First-principles data

compound, space group, system, lab value, functional, remark, result
altaite (PbTe), -, "neutral antisite tellurium on the lead sublattice (Te_Pb), 32-atom simulation cell, Te-rich chemical potentials", -, rev-vdW-DF2, doubtful: it includes the strain energy of another functional's geometry, ΔEf 0.86 eV
tetragonal Ba₃Mo₂O₇, I4/mmm, "neutral barium monovacancy (V_Ba) (9-fold site), 24-atom supercell, elemental reference states", -, DFT (PBEsol), -, ΔEf 2.91 eV
CdZn5Te2SSe3, Cm, -, -, Stillinger-Weber (force field), -, G_Hill 32.31 GPa; Young's modulus (Voigt–Reuss–Hill average) 84.47 GPa; highest zone-center phonon frequency of the computed cell 413.1 1/cm; ΔH_mix relative to CdZn₅S₃Se₃ (Cm) and CdZn₅Te₃Se₃ (Cm) 3.601 meV per atom; Poisson's ratio (Voigt–Reuss–Hill average) 0.307; longitudinal wave velocity of the polycrystalline aggregate 4.664 km s⁻¹
cubic TiV₃Co₈Sn₄, Pm3̄m, -, -, MACE-MPA-0 (machine-learned potential), -, enthalpy of formation -0.15 eV/atom
hexagonal TaSiC₂, P6₃mc, "(101̄0) facet, 8.3 Å thick", -, DFT (PBEsol), -, electron work function 3.89 eV
Ga4Se3S, Imm2, "neutral Se interstitial, 32-atom cell, from the pure elements", -, optB88-vdW, doubtful: it includes the strain energy of another functional's geometry, ΔEf 2.32 eV
tetragonal Hf₃Ge₂, P4/mbm, "(100) facet, 10.6 Å thick", -, DFT (PBEsol), -, ⟨dNN⟩ 2.680 Å; film thickness (nucleus to nucleus) 9.204 Å; smallest interatomic separation 2.587 Å
monoclinic YScTa₂O₈, P2, "tungsten-for-tantalum substitution (W_Ta) (site 1 of 2), 1 in every 4 substituted", -, DFT-LDA, -, total spin moment ms of the cell 1 μB; largest atomic spin magnetic moment 0.587 μB
HfZrMo4, F-43m, "W substituting for Mo, 6.25% W", -, DFT (PBEsol), -, lattice constant a 7.513 Å; average distance from the impurity site to the 6 nearest atoms 2.664 Å; per-atom volume change ΔV/V0 -0.020 %
zinc-blende SiGe, -, -, "Si0.5Ge0.5 (alloy, amorphous): optical gap = 1.43 eV (film, hydrogenated a-Si,Ge:H, about 50 at.% Ge, magnetron sputtered, Tauc plot)", HSE06@PBE, -, theoretical VBM–CBM gap 1.09 eV
NaCl-type CdSe, -, "(001) facet, 14.3 Å thick", -, PBEsol+D3(BJ), -, electron work function 5.12 eV
B6N3As2P, Cm, -, -, DFT (PBEsol), -, electronic density of states near the Fermi level (within about 0.4 eV) 0.032 states/eV per atom
B2 TiZn, Pm-3m, "neutral Zn-on-Ti antisite, 32-atom cell, Zn-rich", -, r2SCAN meta-GGA, -, ΔEf 0.19 eV
HfSnS3Se, P3m1, -, -, r2SCAN+D3(BJ), -, lattice constant a 3.673 Å; length of lattice vector c 11.94 Å
α′-Ag3In, Pm-3m, -, -, r2SCAN+D4, -, electronic density of states near the Fermi level (within about 0.2 eV) 0.295 states/eV per atom; average electron speed at the Fermi level 12.81 10⁵ m/s
monoclinic GeSi₅N₈, Pm, "neutral silicon monovacancy (V_Si) (site 3 of 5), 28-atom supercell, elemental reference states", -, DFT-LDA, doubtful: it includes the strain energy of another functional's geometry, ΔEf 11.89 eV
rhombohedral CdZnO₂, R3m, "(112̄0) facet, 8.4 Å thick", -, PBE+D3(BJ), -, EA 4.62 eV
orthorhombic BiSbTe₃, Immm, -, -, DFT (PBE), -, electronic density of states near the Fermi level (within about 0.4 eV) 0.664 states/eV per atom
orthorhombic Hf₂CSi, Pmn2₁, "aluminum-for-silicon substitution (Al_Si), 1 in every 8 substituted", -, rev-vdW-DF2, -, electronic density of states near the Fermi level (within about 0.4 eV) 0.426 states/eV per atom
Hf2S3Se, Cm, "sheet, 1 layer", -, HSE06 hybrid DFT, -, theoretical smallest direct gap 1.665 eV
TaNbO5, Pm, "neutral Ta interstitial, 28-atom cell, from the pure elements", -, MACE-MPA-0+D3(BJ) (machine-learned potential), doubtful, ΔEf 1.16 eV
n = 2 Ruddlesden–Popper Sr₃Ti₂O₇, -, "lanthanum-for-strontium substitution (La_Sr) (12-fold site), 1 in every 6 substituted", -, DFT-LDA, doubtful: it includes the strain energy of another functional's geometry, energy of substitution -0.71 eV
trigonal Zr₃CN₂, P3̄m1, "hafnium-for-zirconium substitution (Hf_Zr) (next to 3 C and 3 N), 1 in every 12 substituted", -, DFT (PBEsol), -, electronic density of states near the Fermi level (within about 0.4 eV) 0.301 states/eV per atom
Cu3TaSe2S2, Cmm2, -, -, HSEsol, doubtful: it includes the strain energy of another functional's geometry, ΔH_mix relative to Cu₃TaSe₄ (P4̄3m) and Cu₃TaS₄ (P4̄3m) -3.115 meV per atom
tetragonal TaW₂Mo₂, I4/mmm, -, -, DFT (PBE), without LO-TO splitting, ω_max(Γ) 248 1/cm
tetragonal TiVO₄, P4̄2₁m, "(100) facet, 6.8 Å thick", -, WC, -, electron work function 5.25 eV
trigonal Si₅C, P3m1, "(112̄0) facet, 5.4 Å thick", -, DFT (PBEsol), doubtful: it includes the strain energy of another functional's geometry, surface energy γ 1.03 J/m2
orthorhombic PdNiGeSi, Pmn2₁, -, -, r2SCAN meta-GGA, -, electronic density of states near the Fermi level (within about 0.2 eV) 0.259 states/eV per atom
orthorhombic NiGe, Pnma, -, -, vdW-DF-cx, -, theoretical VBM–CBM gap 0.00 eV
hexagonal WS₂, P6₃/mmc, "freestanding sheet, 3 layers thick", "WS2 (R3m): ionisation energy = 5.74 eV (film, 1 layer)", DFT-LDA, -, ionisation energy 5.37 eV
o-HfO₂, Pca2₁, "(100) facet, 10.5 Å thick", bulk HfO2 (phase not stated): smallest direct gap = 5.9 eV, DFT-LDA, -, theoretical smallest direct gap 3.938 eV
rock-salt KCl, Fm-3m, "(110) surface, 13.3 Å film", KCl (Fm-3m): surface energy = 0.11 J/m² (298 K), rSCAN, doubtful: it includes the strain energy of another functional's geometry, surface energy γ 0.29 J/m2